Calculated properties

r2SCAN meta-GGA gives CaCu [Cmcm] a lowest ω<sub>opt</sub>(Γ) (< 0 if imaginary) of 120.3 cm-1, a λ<sub>e</sub>-ph of 0.206 and an electron mean free path at 300 K of 15.57 nm.

DFT (PBEsol) predicts that tetragonal CoEuGe<sub>3</sub> [I4mm, no. 107] (remark: without LO-TO splitting) has a highest Γ-point phonon frequency of 304 cm-1.

DFT-LDA predicts that rhombohedral AgCaSeBr [R-3m, no. 166] has a volume of 24.5 Å3/atom.

PET-MAD-S 1.6 (machine-learned potential) gives AlY2Sc [P4/mmm] (remark: doubtful: it relaxed to a cell whose proportions differ from the given one's by over 8%) an elastic tensor component C<sub>44</sub> of 52.61 GPa, a ν<sub>VRH</sub> of 0.214, a longitudinal wave speed c<sub>L</sub> in a polycrystal of 5.034 km s⁻¹, a S-wave velocity of the polycrystalline material of 3.035 km s⁻¹ and a θ<sub>D</sub> from the mean sound velocity of 334.8 K.

rev-vdW-DF2 predicts that orthorhombic Al<sub>2</sub>GaInLa [Cmcm, no. 63] has a volume of 22.3 Å3/atom.

DFT (PBEsol) gives PtNi3Si2 [P4mm] an electronic DOS in a window of about ±0.2 eV centered on the Fermi energy of 0.205 states/eV per atom, a polycrystalline shear modulus in the Voigt-Reuss-Hill approximation of 64.61 GPa, an E<sub>VRH</sub> of 176.6 GPa, an elastic tensor component C<sub>11</sub> of 272.1 GPa, an elastic tensor component C<sub>12</sub> of 202.4 GPa and an elastic tensor component C<sub>13</sub> of 165.6 GPa.

HSE12 gives rhombohedral GaIn<sub>3</sub>S<sub>3</sub>Se<sub>3</sub> [R3, no. 146] ((0001) biaxial strain, ε = -2%) a volume of 22.1 Å3/atom.

rev-vdW-DF2 predicts that tetragonal Zn<sub>3</sub>MoTi<sub>2</sub> [P4/mmm, no. 123] (remark: doubtful: it includes the strain energy of another functional's geometry) has an E<sub>f</sub> of -0.09 eV/atom.

HSE06 hybrid DFT gives orthorhombic Al<sub>3</sub>NP<sub>2</sub> [Imm2, no. 44] (P = 20 GPa) a computed bandgap of 0.52 eV.

TPSS predicts that cubic AlLa<sub>3</sub>C [Pm-3m, no. 221] has a computed bandgap of 0.00 eV.

In experiments on TiTe2 (P-3m1), the volume is 26.76 Å³/atom (diffraction). r²SCAN+D3(BJ) gives TiTe2 [R-3m] a volume of 28.0 Å3/atom.

SCAN+rVV10 gives rhombohedral ordered PbGe<sub>0.5</sub>Si<sub>3.5</sub> [R3m, no. 160] (remark: doubtful: it includes the strain energy of another functional's geometry) an E<sub>f</sub> of 0.26 eV/atom.